Mo₂Se₃Te (P3m1, No. 156), (0001) biaxial strain, ε = +0.8% by HSE06@PBE => calculated smallest direct gap 1.525 eV; vs measured: Mo2Se3Te (alloy, P63/mmc): optical gap 1.42 eV (1 layer, photoluminescence peak)
K₂TaBiO₆ (Fm3̄m, No. 225) by r²SCAN => formation energy -2.07 eV/atom
YBiCr₂O₆ (R3, No. 146), (0001) biaxial strain, ε = +1.2% by WC => largest spin moment on one atom 2.825 μB
β-YDS by PBE => mean electron effective mass 0.52 m_e